Crystal & Symmetry & Functional & Remark & Result & measured \\
\hline
CsCrCl2F & Cc & r²SCAN+U+rVV10 & - & largest site-resolved magnetic moment 3.09 μB; μ_0M_s 0.00 T; energy of the lowest non-ferromagnetic order relative to the ferromagnetic state -9 meV per magnetic atom & - \\
hexagonal Rb5Ni2Pd3F15 & P63/mmc & r²SCAN+U & the magnetic order is undecided & largest site-resolved magnetic moment 1.71 μB; μ_0M_s 0.06 T & - \\
triclinic Fe3Cl8 & P1 & r²SCAN & - & largest site-resolved magnetic moment 3.71 μB; μ_0M_s 0.26 T; energy of the lowest non-ferromagnetic order relative to the ferromagnetic state -72 meV per magnetic atom & - \\
tetragonal Ta3Mn3C & I41md & r²SCAN & - & largest site-resolved magnetic moment 3.19 μB; μ_0M_s 0.27 T; modulus of the electron spin polarization P(EF) 8 %; energy of the lowest non-ferromagnetic order relative to the ferromagnetic state -77 meV per magnetic atom & - \\
monoclinic MnH2P2O7 (manganese dihydrogen diphosphate) & C2/c & r²SCAN+U & - & largest site-resolved magnetic moment 4.21 μB; μ_0M_s 0.00 T; energy of the lowest non-ferromagnetic order relative to the ferromagnetic state -1 meV per magnetic atom & - \\
tetragonal EuAu2Ga2 & I4/mmm & r²SCAN & - & largest site-resolved magnetic moment 6.83 μB; μ_0M_s 0.00 T; modulus of the electron spin polarization P(EF) 0.0 %; energy of the lowest non-ferromagnetic order relative to the ferromagnetic state -3 meV per magnetic atom & - \\
tetragonal Mn7O8 & I4/mmm & r²SCAN+U & - & largest site-resolved magnetic moment 4.12 μB; μ_0M_s 0.00 T; modulus of the electron spin polarization P(EF) 0.0 % & - \\
tetragonal LiMnAs & P4/nmm & r²SCAN & - & largest site-resolved magnetic moment 4.03 μB; μ_0M_s 0.00 T; energy of the lowest non-ferromagnetic order relative to the ferromagnetic state -421 meV per magnetic atom & ordered moment = 3.72 μB (for Mn, at 1.6 K, by neutron diffraction, on a powder) \\
hexagonal LaCo3Cu2 & P6/mmm & r²SCAN & - & largest site-resolved magnetic moment 1.72 μB; μ_0M_s 0.00 T; modulus of the electron spin polarization P(EF) 0.0 %; energy of the lowest non-ferromagnetic order relative to the ferromagnetic state -43 meV per magnetic atom & - \\
monoclinic Mn5O8(OH)2 & Cm & r²SCAN+U & - & largest site-resolved magnetic moment 3.33 μB; μ_0M_s 0.23 T; energy of the lowest non-ferromagnetic order relative to the ferromagnetic state -18 meV per magnetic atom & - \\
cubic Fe2CoAl & F-43m & r²SCAN & - & largest site-resolved magnetic moment 2.77 μB; μ_0M_s 1.54 T; modulus of the electron spin polarization P(EF) 56 %; energy of the lowest non-ferromagnetic order relative to the ferromagnetic state 102 meV per magnetic atom & - \\
rhombohedral CsBa2Co2F9 & R3m & r²SCAN & - & largest site-resolved magnetic moment 2.57 μB; μ_0M_s 0.00 T; energy of the lowest non-ferromagnetic order relative to the ferromagnetic state -26 meV per magnetic atom & - \\
monoclinic Ag2OsNbO6 & C2 & r²SCAN & - & largest site-resolved magnetic moment 1.31 μB; μ_0M_s 0.00 T; energy of the lowest non-ferromagnetic order relative to the ferromagnetic state -42 meV per magnetic atom & - \\
monoclinic MnPt(CN)2 & C2/m & r²SCAN & - & largest site-resolved magnetic moment 4.03 μB; μ_0M_s 0.00 T; modulus of the electron spin polarization P(EF) 0.0 %; energy of the lowest non-ferromagnetic order relative to the ferromagnetic state -75 meV per magnetic atom & - \\
orthorhombic ThTa2N4 & Pmm2 & r²SCAN & - & largest site-resolved magnetic moment 0.17 μB; μ_0M_s 0.00 T; energy of the lowest non-ferromagnetic order relative to the ferromagnetic state -16 meV per magnetic atom & - \\
tetragonal KNiO2 & I-42d & r²SCAN & - & largest site-resolved magnetic moment 0.71 μB; μ_0M_s 0.21 T & - \\
monoclinic GdBO3 (gadolinium borate) & P21/m & r²SCAN & - & largest site-resolved magnetic moment 6.86 μB; μ_0M_s 0.00 T; energy of the lowest non-ferromagnetic order relative to the ferromagnetic state 0.0 meV per magnetic atom & GdBO3 (C2/c): saturation moment per atom = 1.32 μB (powder, 2 K, magnetisation saturated in 9 T) \\
hexagonal BaCaSb & P-62m & r²SCAN+rVV10 & - & largest site-resolved magnetic moment 0.20 μB; μ_0M_s 0.11 T; modulus of the electron spin polarization P(EF) 99 %; energy of the lowest non-ferromagnetic order relative to the ferromagnetic state 15 meV per magnetic atom & - \\
rhombohedral MnCoPtAl & R-3m & r²SCAN & - & largest site-resolved magnetic moment 3.69 μB; μ_0M_s 1.11 T; modulus of the electron spin polarization P(EF) 66 %; energy of the lowest non-ferromagnetic order relative to the ferromagnetic state 87 meV per magnetic atom & - \\
orthorhombic Gd3GaS6 & Pnnm & PBE & - & largest site-resolved magnetic moment 6.90 μB; μ_0M_s 0.38 T; energy of the lowest non-ferromagnetic order relative to the ferromagnetic state -4 meV per magnetic atom & - \\
Fe(OH)3 & R3c & r²SCAN+rVV10 & - & largest site-resolved magnetic moment 3.89 μB; μ_0M_s 0.00 T; energy of the lowest non-ferromagnetic order relative to the ferromagnetic state -230 meV per magnetic atom & - \\
monoclinic MnFeF6 & C2/c & r²SCAN & - & largest site-resolved magnetic moment 3.94 μB; μ_0M_s 0.00 T; energy of the lowest non-ferromagnetic order relative to the ferromagnetic state -68 meV per magnetic atom & - \\
orthorhombic TiFeP & Pnma & r²SCAN & - & largest site-resolved magnetic moment 2.05 μB; μ_0M_s 0.00 T; modulus of the electron spin polarization P(EF) 0.0 %; energy of the lowest non-ferromagnetic order relative to the ferromagnetic state -52 meV per magnetic atom & - \\
Ni7CuAs & P42/mnm & PBEsol & - & largest site-resolved magnetic moment 0.33 μB; μ_0M_s 0.17 T; modulus of the electron spin polarization P(EF) 41 %; energy of the lowest non-ferromagnetic order relative to the ferromagnetic state 4 meV per magnetic atom & - \\
L21 Rh2MnPb & - & r²SCAN+rVV10 & - & largest site-resolved magnetic moment 4.05 μB; μ_0M_s 0.92 T; modulus of the electron spin polarization P(EF) 57 %; energy of the lowest non-ferromagnetic order relative to the ferromagnetic state 109 meV per magnetic atom & saturation moment per atom = 1.03 μB (L2_1) \\
orthorhombic ZnFeTiO4 & Imma & r²SCAN+U & - & largest site-resolved magnetic moment 3.44 μB; μ_0M_s 0.00 T; energy of the lowest non-ferromagnetic order relative to the ferromagnetic state -17 meV per magnetic atom & - \\
monoclinic Au2ReCl6 & P21/m & r²SCAN+rVV10 & - & largest site-resolved magnetic moment 1.64 μB; μ_0M_s 0.14 T; modulus of the electron spin polarization P(EF) 10 %; energy of the lowest non-ferromagnetic order relative to the ferromagnetic state 0.0 meV per magnetic atom & - \\
monoclinic Cs6FeCrS6 & Cm & r²SCAN & the magnetic order is undecided & largest site-resolved magnetic moment 3.48 μB; μ_0M_s 0.00 T; energy of the lowest non-ferromagnetic order relative to the ferromagnetic state -129 meV per magnetic atom & - \\
orthorhombic CsFe2F7 & Cmmm & r²SCAN+U & - & largest site-resolved magnetic moment 4.03 μB; μ_0M_s 0.00 T; energy of the lowest non-ferromagnetic order relative to the ferromagnetic state -124 meV per magnetic atom & - \\
CsNiCrBr6 & F-43m & PBE & - & largest site-resolved magnetic moment 3.03 μB; μ_0M_s 0.21 T; modulus of the electron spin polarization P(EF) 66 %; energy of the lowest non-ferromagnetic order relative to the ferromagnetic state 35 meV per magnetic atom & - \\
tetragonal V2O2F & I4/mmm & r²SCAN+rVV10 & - & largest site-resolved magnetic moment 1.70 μB; μ_0M_s 0.00 T; modulus of the electron spin polarization P(EF) 0.0 %; energy of the lowest non-ferromagnetic order relative to the ferromagnetic state -122.1 meV per magnetic atom & - \\
hexagonal NaFeBO3 & P63/m & r²SCAN+U & - & largest site-resolved magnetic moment 3.31 μB; μ_0M_s 0.00 T; energy of the lowest non-ferromagnetic order relative to the ferromagnetic state -3 meV per magnetic atom & - \\